Calculated properties

AlAs2Ga2P (P3m1, No. 156)
functional: GGA-PBEsol
Debye characteristic temperature from elastic data: 376.3 K

SiSn3 (P3m1, No. 156), -1% (0001) biaxial strain
functional: PBE+D3(BJ)
volume per atom: 31 A^3/atom

Ga2MnRu (P4/mmm, No. 123)
functional: GGA-PBEsol
ΔHf: -0.2 eV atom⁻¹

octalithium plumbate (R-3, No. 148)
functional: GGA-PBE
remark: doubtful
direction-averaged hole mass mh (harmonic mean): 1.630 m_e

Cd2Ga2O5 (P-3m1, No. 164)
functional: vdW-DF-cx
remark: doubtful: it includes the strain energy of another functional's geometry
ΔHf: -1.5 eV atom⁻¹

antiperovskite Fe3MnN
functional: DFT-LDA
density of states within about 0.2 eV of the Fermi energy: 1.085 states/eV per atom
spin polarisation in the vicinity of the Fermi level: -12.36 %
largest on-site spin moment: 3.715 Bohr magnetons

CaCu5-type Cu5Sr, -1% (0001) biaxial strain
functional: LDA (VWN)
calculated band gap Eg: 0.0 eV

Be2S3SeZn2 (P3m1, No. 156)
functional: GGA-PBEsol
remark: doubtful
me*: 0.24 m_e

ZnP3 (R-3m)
functional: r²SCAN
volume per atom: 17 A^3/atom

S6SnSrTi2 (P4/mmm, No. 123)
functional: GGA-PBE
calculated band gap Eg: 0.0 eV

GeO4Sn (P2_1/c, No. 14), -1.5% (100) biaxial strain
functional: rigid-ion Morse (force field)
E_strain: 7.153 meV/atom
mean biaxial stress (tension positive): -7.370 GPa

CdSSeZn (P3m1, No. 156), -0.75% (0001) biaxial strain
functional: HSE06@PBE
calculated band gap Eg: 1.6 eV
lab value: Cd0.5Zn0.5S0.5Se0.5 (wurtzite, P63mc): band gap 2.45 eV (film, 300 K, optical transmission)

Se4SnW (P-6m2, No. 187), with the lattice vectors of WSnS4
functional: HSE
calculated band gap Eg: 0.0 eV

GaN5Sc4 (Immm, No. 71)
functional: GGA-PBEsol
min. optical phonon freq. at Γ (imag. as negative): 91.51 cm-1

C7Si5 (Cm)
functional: SevenNet-0 (machine-learned potential)
bulk modulus: 175 GPa

PtS4Zr (C2/m, No. 12), uniaxial strain ∥ [001]: -1.6%
functional: PET-OMAD-S+D3(BJ) (machine-learned potential)
E_strain: 1.521 meV/atom
axial stress under uniaxial loading (tensile positive): -1.546 GPa